B-V2O5 [C2/c], +4.5% biaxial strain in the (010) plane, other dimensions held | DFT (r2SCAN) (remark: without LO-TO splitting) | ω_max(Γ) 948 cm^-1; vs experiment: unstrained V2O5 (layered V2O5 (PDF 41-1426), Pmmn): highest zone-centre phonon 996 cm⁻¹ (powder, operando Raman spectroscopy)
K2Ca2BiAs [P4mm], +1.5% biaxial strain in the (001) plane, other dimensions held | DD-r2SCANH | theoretical bandgap 2.13 eV
RaCd2Sb2 [P-3m1] | DFT-PBEsol | density of states within about 0.2 eV of the Fermi energy 0.046 states/eV per atom | G_VRH 14.20 GPa | Young's modulus E in the Hill approximation 38.15 GPa | elastic constant C11 73.85 GPa | elastic constant C12 26.14 GPa | elastic constant C13 24.73 GPa
Hf₂GaO [Cm, #8] | HISS | mean atomic volume 15.3 Å³ per atom
PbTa₂O₆ [P4/mmm, #123], +0.75% uniaxial strain along [001] | DFT-PBEsol | frequency of the lowest Γ-point optical mode (negative values denote imaginary frequencies) -42.04 cm^-1 | average high-frequency dielectric constant 6.082 | polarization-averaged long-wavelength refractive index 2.466 | birefringence (ne − no) -0.079
PbHg5S2Te4 [P3m1] | N12 | mean atomic volume 33.6 Å³ per atom
AlBiSe [P2₁/m, #11], +2.4% uniaxial strain along [010], other dimensions held | r2SCAN+D3(BJ) | average distance from each atom to its closest neighbor 2.537 Å | distance from selenium to the closest atom in its first coordination shell 2.445 Å | maximum distance from Se to its first-shell neighbors 2.502 Å
Br2ICl [C2/m], -1.5% biaxial strain in the (001) plane | HSE06+D3 (remark: without LO-TO splitting) | ω_max(Γ) 278 cm^-1